{"formula": "Sr3As2", "sg": "P-3m1", "xc": "PBEsol", "mean atomic volume [A^3/atom]": 32}
{"formula": "cubic Laves phase NbCr2", "case": "under uniaxial strain of +1.6% in the [001] direction", "measured": "unstrained NbCr2 (Fd-3m): volume 14.13 Å³/atom (diffraction)", "xc": "HSE06", "mean atomic volume [A^3/atom]": 14}
{"formula": "CsCl-type FeSi", "case": "(110)-plane biaxial strain: -1%", "xc": "TPSS", "mean atomic volume [A^3/atom]": 10}
{"formula": "CdSc2InN", "sg": "P4/mmm", "xc": "PBEsol", "mean atomic volume [A^3/atom]": 18}
{"formula": "NbGaCl6", "sg": "R-3", "xc": "optB88-vdW", "mean atomic volume [A^3/atom]": 27}
{"formula": "Ti3Ir", "sg": "Immm", "measured": "Ti3Ir (Pm-3n): volume 15.71 Å³/atom (diffraction)", "xc": "vdW-DF2", "mean atomic volume [A^3/atom]": 17}
{"formula": "Te", "sg": "Pm-3m", "case": "at 1.5 GPa", "measured": "Te (P3121) at ambient pressure: volume 34.00 Å³/atom (diffraction)", "xc": "AM05", "mean atomic volume [A^3/atom]": 31}
{"formula": "RuO2", "sg": "P42/mnm", "case": "(110)-plane biaxial strain: +3%", "measured": "unstrained RuO2 (P42/mnm): volume 10.46 Å³/atom (diffraction)", "xc": "r2SCAN", "mean atomic volume [A^3/atom]": 11}
{"formula": "InSiS3", "sg": "P-31m", "case": "(0001)-plane biaxial strain: -1%", "xc": "HSE06+D3", "mean atomic volume [A^3/atom]": 22}
{"formula": "MoNi3", "sg": "Pm-3n", "measured": "MoNi3 (Pmmn): volume 11.90 Å³/atom (diffraction)", "xc": "PET-OMat-S (machine-learned potential)", "mean atomic volume [A^3/atom]": 12}
{"formula": "Ni3InSn2", "sg": "Cmmm", "xc": "r2SCAN", "mean atomic volume [A^3/atom]": 17}
{"formula": "IrRh2Pt", "sg": "I4/mmm", "xc": "r2SCAN+SOC", "mean atomic volume [A^3/atom]": 14}